Calculated properties

Compound  Space group  Case  Functional  Volume [Å^3/atom]  observed
YGaO2S  P4mm  -  PBEsol  15.2  -
BaPbLu4O8  Amm2  -  MACE-MPA-0 (machine-learned potential)  14.9  -
FePt4  C2/m  -  EAM (force field)  14.2  -
LaPdMgGa2  F222  -  SevenNet-l3i5 (machine-learned potential)  21.0  -
MgGeN2 (magnesium germanium nitride)  R3m  -  PBEsol  12.0  -
La2AgCu  Amm2  -  MS1  26.6  -
ordered Sr0.5Ca0.5PbTe0.5SeS0.5  Pm  -  r²SCAN  29.9  -
In2AlBAs4  Amm2  -  PET-OMAD-S (machine-learned potential)  22.8  -
Hg2CdSeTe2  Imm2  external pressure of 3 GPa  rev-vdW-DF2  32.3  -
TaGeSi  C2/m  -  r²SCAN  15.3  -
La2RhSe  P4/mmm  -  r²SCAN  27.4  -
KCo2As2  I4/mmm  -  PBEsol  18.6  -
ordered GaP0.75As0.25  P3m1  -  HSE06  21.0  -
H2CdO2  Cm  -  optB86b-vdW  10.1  volume 9.85 Å³/atom (diffraction)
Ge3Sn4  R3m  -  GFN1-xTB (tight binding)  29.4  -
Sr2NbO4  I4/mmm  external pressure of 20 GPa  HSE06  13.0  -
ordered Hg0.25Zn0.75Te0.5S0.5  Cm  -  WC  24.5  -
Sb4Se3  R-3m  under uniaxial strain of -2% in the [1-100] direction  MACE-MPA-0+D3(BJ) (machine-learned potential)  27.0  -
Ga3NPSb  P3m1  -  PBEsol  19.6  -
Na3AgTe  P63/m  -  HSE06  29.9  -
HgSn4S5  R-3m  -  LDA  22.4  -
CsNa2Bi  Pmmn  external pressure of 6 GPa  r²SCAN  27.7  -
In3PAsN  Imm2  -  optB88-vdW  23.9  -
CaCdAl4  F-43m  -  revTPSS  20.1  -